First-principles data

Crystal; Symmetry; Case; experiment; Functional; Remark; Volume [Å³/atom]
WMoO6; Pmn21; -1% biaxial strain in the (010) plane; -; r²SCAN+rVV10; -; 12.2
MgO3Zn2; P3m1, No. 156; -; -; PET-OMAD-S (machine-learned potential); -; 11.8
E-phase NiSiTi; -; -; volume 13.19 Å³/atom (diffraction); GGA-PBEsol; -; 12.8
C2SiZr; P-6m2, No. 187; -; -; LDA; -; 14.9
PtS2; P-3m1, No. 164; -; volume 18.26 Å³/atom (diffraction); LDA; -; 16.5
B2S2Te; I41md; -; -; PET-OMat-S (machine-learned potential); -; 17.1
O4TiZr; P-4m2, No. 115; -; -; TPSS; -; 10.6
MoO6Re; P21/m, No. 11; -; -; GGA-PBE; -; 13.8
In3NAsSb; P3m1; -; -; r²SCAN; -; 25.8
PbSb; P-6m2, No. 187; -; -; GGA-PBEsol; -; 27.9
Ag; -; -; volume 16.87 Å³/atom (diffraction); LDA; -; 16.0
C2SiSn; P3m1, No. 156; -; -; LDA; -; 12.9
CNNbV; P4/mmm, No. 123; biaxial ε_∥ = -1.2%, (001) plane; -; PET-OMAD-S (machine-learned potential); -; 9.6
BaO7Si2Zr; Imma, No. 74; -; -; SevenNet-l3i5+D3(BJ) (machine-learned potential); -; 10.8
O6RuSr2Ti; P4/mmm, No. 123; -; -; SevenNet-0 (machine-learned potential); -; 12.4
Al4Co2MoW; Pmm2, No. 25; -; -; GGA-PBE; not the ground state; 13.9
MoN6Nb2Ta2W; P-6, No. 174; -; -; PET-OMat-S (machine-learned potential); -; 11.4
CdMgS2; P-6m2, No. 187; -; -; LDA; -; 25.1
Pb8Se7Te; C2/m, No. 12; biaxial ε_∥ = +1%, (100) plane; -; GGA-PBEsol; -; 29.1
S3TeZr2; P3m1, No. 156; -; -; PBE+D3(BJ); -; 23.7
Si2TiW; Pmc21, No. 26; uniaxial strain ε = +1% along [001]; -; MACE-MPA-0 (machine-learned potential); doubtful: it relaxed to a cell whose proportions differ from the given one's by over 8%; 14.2
spinel CdCr2S4; Fd-3m, No. 227; biaxial ε_∥ = -1%, (001) plane; unstrained CdCr2S4 (Fd-3m): volume 19.05 Å³/atom (diffraction); GGA-PBE; -; 19.4
BCoFe; Ima2, No. 46; -; -; PET-OMat-S (machine-learned potential); -; 8.9
Ga3In5Se5Te3; Cm, No. 8; -; -; PBE+D3(BJ); -; 29.6
AlCoTa; Cmmm, No. 65; external pressure of 4.5 GPa; -; GGA-PBE; -; 14.0
MnS; P63/mmc, No. 194; external pressure of 15 GPa; MnS (F-43m) at ambient pressure: volume 21.95 Å³/atom (diffraction); MACE-MPA-0 (machine-learned potential); doubtful: it relaxed to a cell whose proportions differ from the given one's by over 8%; 12.1
CuO2Sn; P4mm, No. 99; -; -; rev-vdW-DF2; -; 16.1
O3SiZn; Ibam, No. 72; input symmetry Ibam, SG 72; O3SiZn (C2/c): volume 11.05 Å³/atom (diffraction); SevenNet-0 (machine-learned potential); -; 14.4
C2GePb3; P3m1, No. 156; external pressure of 2 GPa; -; PET-OMat-S (machine-learned potential); -; 22.7
AuCd2CuPb2; F222, No. 22; -; -; SevenNet-l3i5 (machine-learned potential); -; 23.5
stannite Cu2MnSnS4; I-42m; -; -; LDA; -; 19.0
In2TeS; Ima2; -; -; WC; -; 28.3